According to PBE+D3(BJ), Hf2TiS4Se2 in No. 164 (remark: doubtful) has a lattice constant c of 17.36 Å. At the DFT-PBE level, Pd4SiGe3 in No. 107 (-2.4% [100] uniaxial strain) shows a lattice constant c of 10.47 Å, a density of 8.969 g/cm³, a mean distance to the nearest neighbour of 2.555 Å, a shortest distance from Pd to its first shell of neighbours of 2.514 Å, a longest distance from Pd to its first shell of neighbours of 3.039 Å and a mean transverse strain of 0.573 %. At the DFT-PBEsol level, Ruddlesden-Popper Sr2SnO4 in I4/mmm (+2% biaxial strain in the (100) plane) shows a lattice constant c of 12.80 Å, a density of 5.594 g/cm³, a mean distance to the nearest neighbour of 2.162 Å, a shortest distance from Sn to its first shell of neighbours of 2.007 Å, a longest distance from Sn to its first shell of neighbours of 2.083 Å and a strain normal to the (100) plane of -0.998 %. When unstrained Sr2SnO4 (K2MgF4 type, I4/mmm) is measured, a = 4.037, c = 12.53 Å. According to DFT (LDA), ZnMgO2 in No. 123 (+2% [100] uniaxial strain) has a lattice constant c of 4.160 Å, a density of 5.416 g/cm³, a mean distance to the nearest neighbour of 2.080 Å, a shortest distance from Mg to its first shell of neighbours of 2.080 Å, a longest distance from Mg to its first shell of neighbours of 2.118 Å and a mean transverse strain of -0.501 %. At the DFT-PBE level, ZrPbO3 in No. 99 (biaxially strained by -0.75% in the (100) plane) shows a lattice constant c of 4.287 Å, a density of 7.760 g/cm³, a mean distance to the nearest neighbour of 2.148 Å, a shortest distance from Pb to its first shell of neighbours of 2.572 Å, a longest distance from Pb to its first shell of neighbours of 2.582 Å and a strain normal to the (100) plane of 0.512 %. Experiment gives unstrained ZrPbO3 (Pbam) a density of 8.3 g/cm³. According to DFT-PBEsol, AlMn3 in No. 139 (biaxially strained by +2% in the (001) plane) (remark: doubtful) has a lattice constant c of 6.567 Å. According to DFT (LDA), NaO4I in I41/a (+1.2% uniaxial strain along [110]) has a lattice constant c of 11.32 Å, a density of 4.597 g/cm³, a mean distance to the nearest neighbour of 1.888 Å, a shortest distance from I to its first shell of neighbours of 1.782 Å, a longest distance from I to its first shell of neighbours of 1.784 Å and a mean transverse strain of -0.328 %. Experiment gives unstrained NaO4I (H0_4 type, I41/a) a = 5.33, c = 11.95 Å. Experiment gives unstrained NaO4I (scheelite type, I41/a) a density of 4.174 g/cm³ (single crystal, X-ray density, X-ray diffraction). At the DFT-PBEsol level, AlIn4As5 in No. 119 (-0.8% [100] uniaxial strain) shows a lattice constant c of 30.09 Å, a density of 5.304 g/cm³, a mean distance to the nearest neighbour of 2.582 Å, a shortest distance from As to its first shell of neighbours of 2.489 Å, a longest distance from As to its first shell of neighbours of 2.632 Å and a mean transverse strain of 0.227 %. According to DFT-PBEsol, BiAuS2 in No. 156 (pressurized to 6 GPa) (remark: doubtful) has a lattice constant c of 6.506 Å and a mean distance from the Au site to its 4 nearest neighbours of 2.494 Å. According to DFT-PBE, CuBiSeO in No. 129 (-0.8% [100] uniaxial strain) has a lattice constant c of 9.107 Å, a density of 8.647 g/cm³, a mean distance to the nearest neighbour of 2.431 Å, a shortest distance from Se to its first shell of neighbours of 2.521 Å and a longest distance from Se to its first shell of neighbours of 2.528 Å. When unstrained CuBiSeO (ZrCuSiAs type, P4/nmm) is measured, the density is 8.9 g/cm³ (298 K, theoretical density from lattice parameters). When unstrained CuBiSeO (ZrCuSiAs-type tetragonal, P4/nmm) is measured, a = 3.922, c = 8.916 Å (ceramic, 300 K, XRD Rietveld refinement). According to DFT-PBE, Fe in No. 139 (remark: doubtful) has a lattice constant c of 3.730 Å. At the DFT-PBE level, ZnCdO2 in No. 115 (-1.5% [100] uniaxial strain) shows a lattice constant c of 5.024 Å, a density of 6.040 g/cm³, a mean distance to the nearest neighbour of 2.062 Å, a shortest distance from Cd to its first shell of neighbours of 2.215 Å, a longest distance from Cd to its first shell of neighbours of 2.216 Å and a mean transverse strain of 0.543 %. At the DFT-PBE level, Ni2In-type SnMn2 in No. 194 (remark: doubtful) shows a lattice constant c of 5.472 Å, a mean distance to the nearest neighbour of 2.642 Å and a longest distance from Mn to its first shell of neighbours of 2.934 Å. As measured, it has a = 4.39, c = 5.46 Å (B8). At the DFT-PBEsol level, TaTiC2 in No. 123 (+1% [100] uniaxial strain) shows a lattice constant c of 4.366 Å, a density of 9.958 g/cm³, a mean distance to the nearest neighbour of 2.183 Å, a shortest distance from Ta to its first shell of neighbours of 2.183 Å, a longest distance from Ta to its first shell of neighbours of 2.197 Å and a mean transverse strain of -0.220 %. According to DFT-PBEsol, BVO4 in No. 82 (+1.6% [110] uniaxial strain) has a lattice constant c of 7.253 Å, a density of 2.264 g/cm³, a mean distance to the nearest neighbour of 1.500 Å, a shortest distance from O to its first shell of neighbours of 1.460 Å, a longest distance from O to its first shell of neighbours of 1.460 Å and a mean transverse strain of 0.260 %. According to DFT-PBEsol, NiCoGeSi in No. 6 (-1% [001] uniaxial strain) has a lattice constant c of 5.777 Å, a density of 7.403 g/cm³, a mean distance to the nearest neighbour of 2.280 Å, a shortest distance from Ge to its first shell of neighbours of 2.284 Å, a longest distance from Ge to its first shell of neighbours of 2.634 Å and a mean transverse strain of 0.406 %. At the DFT-PBEsol level, TiHf5N6 in No. 123 (+1% [100] uniaxial strain) shows a lattice constant c of 13.38 Å, a density of 12.77 g/cm³, a mean distance to the nearest neighbour of 2.196 Å, a shortest distance from Hf to its first shell of neighbours of 2.137 Å, a longest distance from Hf to its first shell of neighbours of 2.287 Å and a mean transverse strain of -0.285 %. According to DFT-PBEsol, SnZrBa2O6 in No. 123 (biaxially strained by +3% in the (100) plane) has a lattice constant c of 8.527 Å, a density of 6.397 g/cm³, a mean distance to the nearest neighbour of 2.263 Å, a shortest distance from O to its first shell of neighbours of 2.055 Å, a longest distance from O to its first shell of neighbours of 2.150 Å and a strain normal to the (100) plane of -1.528 %. At the DFT-PBEsol level, Ce in No. 194 shows a lattice constant c of 5.702 Å and a density of 9.940 g/cm³. In experiments on Ce (Fm-3m), the density is 6.77 g/cm³ (298 K). According to DFT-PBEsol, Y2PCl3 in No. 123 (biaxially strained by -3% in the (100) plane) has a lattice constant c of 5.066 Å, a density of 3.547 g/cm³, a mean distance to the nearest neighbour of 2.572 Å, a shortest distance from Cl to its first shell of neighbours of 2.533 Å, a longest distance from Cl to its first shell of neighbours of 2.747 Å and a strain normal to the (100) plane of 0.547 %. At the DFT (LDA) level, Al2GaScO6 in No. 146 (biaxially strained by +1.2% in the (10-10) plane) shows a lattice constant c of 13.55 Å, a density of 4.632 g/cm³, a mean distance to the nearest neighbour of 1.892 Å, a shortest distance from Sc to its first shell of neighbours of 2.007 Å, a longest distance from Sc to its first shell of neighbours of 2.201 Å and a strain normal to the (10-10) plane of -0.899 %. At the DFT-PBEsol level, LiAsCr4O8 in No. 119 (biaxially strained by +1% in the (001) plane) shows a lattice constant c of 8.036 Å, a density of 4.752 g/cm³, a mean distance to the nearest neighbour of 1.978 Å, a shortest distance from Li to its first shell of neighbours of 1.991 Å, a longest distance from Li to its first shell of neighbours of 1.992 Å and a strain normal to the (001) plane of -1.630 %. According to DFT-PBEsol, TiMg2SiO6 in No. 146 (+1.2% [11-20] uniaxial strain) has a lattice constant c of 13.05 Å, a density of 3.921 g/cm³, a mean distance to the nearest neighbour of 1.857 Å, a shortest distance from Si to its first shell of neighbours of 1.752 Å, a longest distance from Si to its first shell of neighbours of 1.895 Å and a mean transverse strain of -0.316 %. At the DFT-PBE level, cinnabar-type CdTe (biaxially strained by +3% in the (10-10) plane) shows a lattice constant c of 10.75 Å, a density of 6.058 g/cm³, a mean distance to the nearest neighbour of 2.907 Å, a shortest distance from Te to its first shell of neighbours of 2.905 Å, a longest distance from Te to its first shell of neighbours of 2.942 Å and a strain normal to the (10-10) plane of -2.903 %. When unstrained CdTe (cubic, F-43m) is measured, the density is 5.85 g/cm³.